First-principles data

We ran SevenNet-l3i5 (machine-learned potential) on B substituting for Si (site 1 of 2) in Ge3Si (space group P3m1) (1 in 8) and found that its substitutional energy is 1.22 eV. When In7GaSe8 (space group Pm) is calculated with PET-MAD-S 1.6+D3(BJ) (machine-learned potential), the incompressibility is 29 GPa. When LaPrZn6Si4 (space group P6/mmm) is calculated with DFT-PBEsol, the net spin moment is 0.19 μ_B/atom. When the Li-Zr-Rh-Bi compound Li$_2$ZrRh$_4$Bi (space group R-3m) is calculated with PET-OMAD-S (machine-learned potential), the modulus of rigidity (Hill average) is 55.64 GPa, the Young's modulus (Voigt–Reuss–Hill average) is 148.1 GPa, the elastic stiffness c11 is 226.1 GPa, the elastic stiffness c12 is 110.4 GPa, the elastic stiffness c13 is 99.26 GPa and the elastic stiffness c33 is 240.2 GPa. We ran PET-OMAD-S+D3(BJ) (machine-learned potential) on the zinc bismuth selenide ZnBi$_2$Se$_4$ (space group R-3m) and found that its elastic stiffness c44 is 27.80 GPa. We ran DFT-PBEsol on the (110) surface of RhTaO4 (space group I41md) (4.7 Å film) and found that its VBM depth below vacuum is 7.14 eV. We ran DFT (LDA) on As$_{Se}$ in ordered ZnTe$_{0.5}$Se$_{0.5}$ (space group P-4m2) (1-in-8 replacement) (remark: doubtful: it includes the strain energy of another functional's geometry) and found that its substitutional energy is 1.63 eV. When Co$_{Cu}$ in sulvanite-type TaCu$_3$S$_4$ (space group P-43m) (1-in-12 replacement) is calculated with DFT-PBEsol, the computed widest gap in the density of states around E$_F$ is 0.974 eV and the computed energy separation between the highest filled and lowest empty states is 0.336 eV. In experiments on undoped TaCu3S4 (P-43m), the band gap is 2.83 eV (powder, optical spectroscopy). When P$_{Hf}^{0}$ in TiP-type HfP (supercell of 32 atoms) is calculated with r2SCAN+D3(BJ)-ATM+SOC, the density of electronic states g(E) within roughly 0.4 eV on either side of the Fermi level is 0.275 states/eV per atom. We ran r2SCAN+rVV10 on Sb$_{Se}$ (next to 3 Mo) in niobium molybdenum selenide NbMoSe$_4$ (space group P-6m2) (25% Sb-doped) and found that its density of electronic states g(E) within roughly 0.4 eV on either side of the Fermi level is 0.749 states/eV per atom. When t-ZrO$_2$ (100) (film 9.0 angstroms in thickness) is calculated with HSE06@PBE, the conduction band minimum below the vacuum level is 1.52 eV. As measured, ZrO2 (phase not stated) has an electron affinity of 2.07 eV. We ran DFT-PBE on Ti$_2$N$_2$O (space group Cmc2$_1$) and found that its mean atomic volume is 16.7 Å³ per atom.